First-principles data

| Compound | Symmetry | System | Theory | Remark | Computed band gap Eg [eV] | experiment |
|---|---|---|---|---|---|---|
| SnSiO4 | Cc | -1.5% [100] uniaxial strain, lateral dimensions fixed | HSE06@PBE | - | 4.55 | - |
| CsCu2Cl3 | Cmcm | +3% isotropic strain within the (001) plane | GGA-PBE | - | 1.78 | CsCu2Cl3 (Cmcm): optical gap 4.33 eV (film, 90 K, optical absorption) |
| In4GaP4As | Cm | +2% biaxial strain in the (001) plane, other dimensions held | HSE06@PBE | doubtful: the k-mesh, or the interpolation on it, may be too coarse | 0.97 | - |
| NaAlI4 | - | sheet | HSE | - | 2.61 | - |
| SnHgS2 | R3m | - | r²SCAN+rVV10 | - | 0.52 | - |
| TiNiSi | F-43m | - | GW (G₀W₀@PBE) | - | 1.25 | - |
| InGa3Al2As6 | P3m1 | - | SCAN | - | 0.54 | - |
| Nb2AsP | Imm2 | ε_[001] = +1%, uniaxial | GGA-PBE | - | 0.00 | - |
| SiSSe | P3m1 | - | r²SCAN0 | - | 2.23 | - |
| ScInN2 | Pna2_1 | - | B3LYP | - | 3.49 | - |
| Ba2ZrTiO6 | Fm-3m | - | LAK | - | 2.86 | Ba2ZrTiO6 (alloy, Pm-3m): band gap 3.3 eV (diffuse reflectance) |
| Mg2STe | P3m1 | - | HSE06+D3(BJ) | - | 2.35 | - |
| Ru4GeSi3 | R3 | ε_[0001] = -2.4%, uniaxial | GW (G₀W₀@PBE) | doubtful: the step to a band edge, which was taken from another method's bands, may not hold here | 0.25 | - |
| Ag2In2SeS3 | C2 | - | r²SCAN+D3(BJ)-ATM | - | 0.74 | - |
| W3MoS7Se | P3m1 | - | GGA-PBE | - | 0.69 | - |
| β-NiGa | - | -2% isotropic strain within the (110) plane | vdW-DF2 | - | 0.00 | - |
| MoSSe | P-3m1 | - | SCAN | - | 0.68 | MoSSe (P3m1): band gap 1.96 eV (film, 1 layer, 13 K, scanning tunnelling spectroscopy) |
| BaCuF4 | Cmc2_1 | -1.5% isotropic strain within the (001) plane | rSCAN | doubtful: so small a gap may close between the k-points | 0.05 | - |
| tetragonal BaTiO3 | - | -3% isotropic strain within the (100) plane | B3LYP | - | 3.55 | unstrained BaTiO3 (P4mm): band gap 3.55 eV (polycrystal, optical band gap) |
| alpha-Ga2O3 | R-3c | - | r²SCAN | - | 3.43 | band gap 5.1 eV (α, corundum) |
| zinc-blende CdS | F-43m | +2% uniaxial strain along [111] | MS2 | - | 1.38 | unstrained CdS (sphalerite, F-43m): band gap 2.42 eV (298 K) |
| CaCd2P2 | P-3m1 | +2% isotropic strain within the (0001) plane | GGA-PBEsol | - | 0.70 | unstrained CaCd2P2 (P-3m1): band gap 1.58 eV (powder, photoluminescence) |
| WNb3S7Se | P3m1 | 1.5 GPa | GFN1-xTB (tight binding) | - | 0.00 | - |
| YScInN3 | P3m1 | - | HSE | - | 1.99 | - |